First-principles data

Mn5Al in P4/mmm by PBEsol (remark: without LO-TO splitting) → top zone-centre optical mode 369 cm⁻¹
CSi6Sn in No. 6, -2.25% (100) biaxial strain by PET-OMat-S (machine-learned potential) (remark: without LO-TO splitting) → top zone-centre optical mode 729 cm⁻¹
S5SeW2Zr in No. 8, under an applied pressure of 3 GPa by GFN1-xTB (tight binding) (remark: doubtful: it relaxed to a cell whose proportions differ from the given one's by over 8%; without LO-TO splitting) → top zone-centre optical mode 425 cm⁻¹
Ag2C3CuN3S3 in No. 8, +3.6% equibiaxial strain in (001), other strain components zero by PBEsol (remark: without LO-TO splitting) → top zone-centre optical mode 2153 cm⁻¹
Ba2Cl2FH in No. 115 by PET-MAD-S 1.6+D3(BJ) (machine-learned potential) (remark: without LO-TO splitting) → top zone-centre optical mode 850 cm⁻¹
Au2P2TeSe3 in P1 by rVV10 (remark: without LO-TO splitting) → top zone-centre optical mode 422 cm⁻¹
ScInN2 in P3m1, at 8 GPa by PBEsol (remark: without LO-TO splitting) → top zone-centre optical mode 572 cm⁻¹
γ-InSe, under an applied pressure of 2 GPa by rev-vdW-DF2 (remark: without LO-TO splitting) → top zone-centre optical mode 227 cm⁻¹ [measured: InSe (gamma (layered), R3m) at ambient pressure: highest zone-centre phonon 227 cm⁻¹ (Raman)]
COZr2 in No. 166 by LDA (remark: without LO-TO splitting) → top zone-centre optical mode 655 cm⁻¹
AuSr2 in No. 58, +2.4% equibiaxial strain in (010), other strain components zero by HSE06 (remark: without LO-TO splitting) → top zone-centre optical mode 118 cm⁻¹
In6Ti in No. 225 by HSE06 (remark: without LO-TO splitting) → top zone-centre optical mode 183 cm⁻¹
TiHf4AlC2 in P-6m2 by MACE-MPA-0 (machine-learned potential) (remark: without LO-TO splitting) → top zone-centre optical mode 462 cm⁻¹
LaMn3Ti2 in No. 123 by PBEsol (remark: without LO-TO splitting) → top zone-centre optical mode 245 cm⁻¹
AuCs3K2Sb2 in No. 166, +1.2% (0001) biaxial strain by PBEsol (remark: without LO-TO splitting) → top zone-centre optical mode 165 cm⁻¹
Os2PbTi in No. 225 by LDA (remark: without LO-TO splitting) → top zone-centre optical mode 193 cm⁻¹
h-MgO in No. 194, under an applied pressure of 4 GPa by PBEsol (remark: without LO-TO splitting) → top zone-centre optical mode 558 cm⁻¹ [measured: MgO (rocksalt, Fm-3m) at ambient pressure: highest zone-centre phonon 396.5 cm⁻¹ (single crystal, 295 K, infrared reflectance)]